DFT results

ordered Hf0.75Zr0.25N (Imm2) | DFT-LDA | length of lattice vector a 3.112 Å | cell length b 10.73 Å | lattice parameter c 5.391 Å
Ca2SbCl (P3m1), (11-20) surface, 11.4 Å film | DFT-LDA | calculated E_g^dir 1.128 eV
Y2Al3SnSi (Cm) | GGA-PBEsol | lowest zone-centre optic mode frequency (negative when imaginary) 103.1 cm^-1
Nb2S5 (C2), (100) surface, 11.7 Å film | HSE06+D3(BJ) | VBM depth below vacuum 6.9 eV
rock-salt YN (Fm-3m), (110) surface, 6.9 Å film | DFT-LDA | calculated E_g^dir 1.009 eV; vs observed: bulk YN (Fm-3m): smallest direct gap = 1.45 eV (powder, optical absorption edge)
AgTeSe2 (I4/mmm) | WC (remark: doubtful: it includes the strain energy of another functional's geometry) | ΔE_mix vs. Im-3m AgTe3 and Im-3m AgSe3 -14.14 meV per atom
ordered NaTa0.5Nb0.5O3 (Fm-3m) | MACE-MPA-0 (machine-learned potential) | Voigt–Reuss–Hill shear modulus 99.45 GPa | E_VRH 252.5 GPa | elastic stiffness c11 393.9 GPa | elastic stiffness c12 76.89 GPa | elastic stiffness c44 72.13 GPa | maximum phonon frequency at Γ (simulation cell) 931.5 cm^-1
PbSnSSe (R3m), (11-20) surface, 8.4 Å film | GGA-PBEsol | nearest-neighbor distance averaged over all atoms 2.693 Å | distance between the top and bottom atomic planes of the slab 6.462 Å | shortest interatomic contact 2.625 Å
B2Te5 (I4/m), As at the Te position (As_Te) (4-fold site), 1 in 20 | GGA-PBE | length of lattice vector a 7.897 Å | lattice parameter c 6.153 Å | average distance from the dopant site to its 4 nearest neighbors 2.936 Å | volume change per atom -2.402 %
YSc4N5 (C2/m), (100) surface, 18.8 Å film | revPBE (remark: doubtful: it includes the strain energy of another functional's geometry) | γ_surf 2.8 J/m^2
W2Se3Te, sheet | GLLB-SC | calculated bandgap 1.9 eV
MnFe2Co (P4mm) | DFT-LDA | DOS within ~0.2 eV of E_F 0.839 states/eV per atom | average band velocity magnitude at E_F 2.275 10⁵ m/s | spin polarization near the Fermi level 45.70 % | largest local magnetic moment (spin contribution) 2.640 μB
PtNi4Al5 (P4/mmm), (110) surface, 8.2 Å film | r²SCAN | DOS within ~0.2 eV of E_F 0.449 states/eV per atom
NbSeSBr2 (Cm) | PBE+D3(BJ) | bulk modulus K 26 GPa
CSi5 (C2/m), As substituting for C, 1 in 6 | r²SCAN | substitutional energy -0.8 eV
ordered Sc0.75In0.25N (I4/mmm), Ti at the Sc position (Ti_Sc) (site 2 of 2), 1 in 12 | GGA-PBE | length of lattice vector a 4.547 Å | lattice parameter c 9.125 Å | average distance from the dopant site to its 6 nearest neighbors 2.172 Å | volume change per atom -1.189 %
ordered In0.5Ga0.25Al0.25P (Pmm2), neutral Ga vacancy (V_Ga), 32-atom cell | GGA-PBE | mean outward NN displacement Δr around the defect -0.061 Å | maximum atomic displacement in the host lattice 0.100 Å
ordered Ge0.5Sn0.5O2 (P2_1/c), (001) surface, 7.7 Å film | r²SCAN+D3(BJ)-ATM | VBM depth below vacuum 7.6 eV
YAgIn (I4mm), (110) surface, 7.4 Å film | GGA-PBE | nearest-neighbor distance averaged over all atoms 3.003 Å | distance between the top and bottom atomic planes of the slab 5.115 Å | shortest interatomic contact 2.909 Å
Cs2PtCl5F (I4mm) | r²SCAN+SOC | effective mass of electrons 1.11 mₑ
indium monotelluride (P6_3/mmc), atomically thin sheet, 3 layers | r²SCAN+rVV10 | calculated bandgap 1.1 eV; vs observed: InTe (P63/mmc): band gap = 2.1 eV (film, 1 layer, scanning tunnelling spectroscopy)
LiPdGa2 (Fm-3m) | DFT-LDA | DOS within ~0.4 eV of E_F 0.230 states/eV per atom
hafnium orthosilicate (I4_1/amd), (110) surface, 4.7 Å film | GGA-PBE | VBM depth below vacuum 7.9 eV
Ti3Se4 (P6_3/m), (0001) surface, 3.6 Å film | GGA-PBE | γ_surf 0.4 J/m^2